First-principles data

HSE06 predicts that RaZrO3 (Pm-3m) has a calculated VBM–CBM gap of 4.7 eV.
r2SCAN predicts that Mo2MnAl2B2 (Cmmm) has a calculated VBM–CBM gap of 0.0 eV.
HSE06 predicts that CaPb(AsO4)2 (I-4m2) has a calculated VBM–CBM gap of 1.9 eV.
r2SCAN predicts that Sn4C (Cmcm) has a calculated VBM–CBM gap of 0.0 eV.
r2SCAN gives ScGe3N5 (P63/m) a calculated VBM–CBM gap of 2.6 eV.
r2SCAN+U predicts that Mn3WO6 (Ia-3) has a calculated VBM–CBM gap of 1.5 eV.
r2SCANh gives LiGaS2 (lithium thiogallate) (I-42d) a calculated VBM–CBM gap of 4.3 eV. Measurements on LiGaS2 (Pna21) find an optical gap of 4.02 eV (at 80 K, from a Tauc plot of absorption, on a single crystal).
HSE06 gives Cs4LiInSn3 (Cc) a calculated VBM–CBM gap of 1.1 eV.
r2SCAN gives ThFeAsN (P4/nmm) a calculated VBM–CBM gap of 0.3 eV.
HSE06 predicts that B2S3 (boron sulfide) (Cm) has a calculated VBM–CBM gap of 3.5 eV. Measurements on B2S3 (phase not stated) find a band gap of 3.7 eV.
r2SCAN predicts that HfInGa2 (I-4m2) has a calculated VBM–CBM gap of 0.0 eV.
r2SCAN gives Mo3N4 (Pnnm) a calculated VBM–CBM gap of 0.0 eV.
r2SCAN gives CsBiMoSe5 (P1) a calculated VBM–CBM gap of 0.9 eV.
HSE06 predicts that BeMnAl2O6 (Pnma) has a calculated VBM–CBM gap of 3.7 eV.
HSE06 gives CuMgNi2O4 (I4/mcm) a calculated VBM–CBM gap of 2.5 eV.
r2SCAN predicts that LiBa4AlMo2O12 (Fd-3m) has a calculated VBM–CBM gap of 2.4 eV.